Gd2S3 (Pnma) by DFT-PBEsol → a-axis lattice constant 7.243 Å, lattice parameter b 3.897 Å, unit-cell parameter c 15.06 Å [experiment: a = 7.342, b = 3.932, c = 15.284 Å (293 K, diffraction, on the paper's own axes)]
Ni₂Co₂Fe₃ (R3m), Pd substituting for Ni (PdNi) (site 2 of 2), 25% Pd by DFT-PBEsol → a-axis lattice constant 2.507 Å, unit-cell parameter c 43.02 Å, mean dopant-site bond length (CN = 12) 2.577 Å, volume change per atom 4.061 %
Ni2In3 (P-3m1), Er substituting for In (11-fold site), 1 in 18 by DFT-PBEsol → a-axis lattice constant 4.359 Å, unit-cell parameter c 5.335 Å, mean dopant-site bond length (CN = 11) 2.942 Å, volume change per atom 1.355 %
AlMn₂B₂ MAB phase by DFT-PBEsol → a-axis lattice constant 2.870 Å, lattice parameter b 11.00 Å, unit-cell parameter c 2.797 Å [experiment: a = 2.921, b = 11.071, c = 2.897 Å (single crystal, 296 K, single-crystal X-ray diffraction, on the paper's own axes)]
Y₅SbBi₄ (I4/m) by DFT-r2SCAN → a-axis lattice constant 9.960 Å, unit-cell parameter c 6.298 Å, density 7.453 g cm⁻³, mean distance to the closest neighbouring atom 3.133 Å, shortest interatomic distance d_min 3.117 Å
BiIn2GaS6 (P21/m) by DFT-r2SCAN → a-axis lattice constant 11.32 Å, lattice parameter b 3.819 Å, unit-cell parameter c 12.38 Å, density 4.872 g cm⁻³, mean distance to the closest neighbouring atom 2.480 Å, β angle of the conventional unit cell 116.8 degrees
ZnHgSSe (P222₁) by DFT-r2SCAN → a-axis lattice constant 5.742 Å, lattice parameter b 5.871 Å, unit-cell parameter c 5.743 Å
HP-Bi₂O₃, Ge substituting for Bi (GeBi) (3-fold site), 1 in 16 by DFT-r2SCAN → a-axis lattice constant 7.796 Å, unit-cell parameter c 6.128 Å, mean dopant-site bond length (CN = 3) 1.801 Å, volume change per atom 0.523 %
Cu₅Co₆Ru₃ (P3m1), Ag substituting for Ru (AgRu) (site 2 of 3), 11.1% Ag by DFT-PBEsol → a-axis lattice constant 2.558 Å, unit-cell parameter c 28.60 Å, mean dopant-site bond length (CN = 12) 2.608 Å, volume change per atom 0.502 %
Co₃Ru₃Ta₂ (P4mm) by DFT-r2SCAN → a-axis lattice constant 3.753 Å, unit-cell parameter c 7.473 Å
FeOsBaO₆ (P312) by DFT-r2SCAN → a-axis lattice constant 5.103 Å, unit-cell parameter c 5.648 Å
MgAl2O4 (Cmcm), Zr substituting for Mg, 1 in 6 by DFT-r2SCAN → a-axis lattice constant 2.803 Å, lattice parameter b 9.274 Å, unit-cell parameter c 9.407 Å, mean dopant-site bond length (CN = 6) 2.260 Å, volume change per atom 2.503 %
PtSrO₃ (Cmcm) by DFT-r2SCAN → a-axis lattice constant 3.205 Å, lattice parameter b 10.28 Å, unit-cell parameter c 7.560 Å
La4InCl5 (P-1), S substituting for Cl (site 2 of 3), 1 in 20 by DFT-r2SCAN → a-axis lattice constant 4.225 Å, lattice parameter b 8.835 Å, unit-cell parameter c 9.489 Å, mean dopant-site bond length (CN = 4) 2.882 Å, volume change per atom 1.820 %
L12 Al₃Ti, Pb substituting for Ti (PbTi), 1 in 8 by DFT-r2SCAN → a-axis lattice constant 4.004 Å, mean dopant-site bond length (CN = 12) 2.915 Å, volume change per atom 3.696 %
CdAg₄Ge₂S₇ (Cc), B substituting for Ge (BGe) (site 2 of 2), 1 in 4 by DFT-r2SCAN → a-axis lattice constant 17.26 Å, lattice parameter b 6.727 Å, unit-cell parameter c 10.51 Å, mean dopant-site bond length (CN = 4) 1.947 Å, volume change per atom -4.110 %
OsPuB₂ (Pnma), W substituting for Pu (WPu), 1 in 8 by DFT-PBEsol → a-axis lattice constant 5.647 Å, lattice parameter b 5.286 Å, unit-cell parameter c 6.343 Å, mean dopant-site bond length (CN = 13) 2.736 Å, volume change per atom -1.559 %
ordered GaAs₀.₂₅Sb₀.₇₅ (I-42m) by DFT-r2SCAN → a-axis lattice constant 6.026 Å, unit-cell parameter c 11.99 Å
InCu₈Mg₃ (P3m1) by DFT-r2SCAN → a-axis lattice constant 4.940 Å, unit-cell parameter c 7.999 Å
NbAu (Cmme), Mo substituting for Nb, 1 in 16 by DFT-r2SCAN → a-axis lattice constant 3.642 Å, lattice parameter b 4.328 Å, unit-cell parameter c 8.921 Å, mean dopant-site bond length (CN = 12) 2.913 Å, volume change per atom -0.454 %
Ni₅Pt₂Fe (Cmmm) by DFT-PBEsol → a-axis lattice constant 7.216 Å, lattice parameter b 7.238 Å, unit-cell parameter c 3.607 Å
BiOsSe (P2₁/c) by DFT-r2SCAN → a-axis lattice constant 6.573 Å, lattice parameter b 6.452 Å, unit-cell parameter c 6.585 Å, density 12.37 g cm⁻³, mean distance to the closest neighbouring atom 2.545 Å, β angle of the conventional unit cell 113.2 degrees [experiment: density 12.54 g/cm³ (arsenopyrite type, 298 K, X-ray density)]
ordered MoSe₁.₅Te₀.₅ (Pm) by r2SCAN+D3(BJ) → a-axis lattice constant 6.095 Å, lattice parameter b 3.318 Å, unit-cell parameter c 6.623 Å
ZrY₂P₃ (I4/mmm) by DFT-r2SCAN → a-axis lattice constant 3.919 Å, unit-cell parameter c 16.57 Å, density 4.723 g cm⁻³, mean distance to the closest neighbouring atom 2.718 Å, shortest interatomic distance d_min 2.677 Å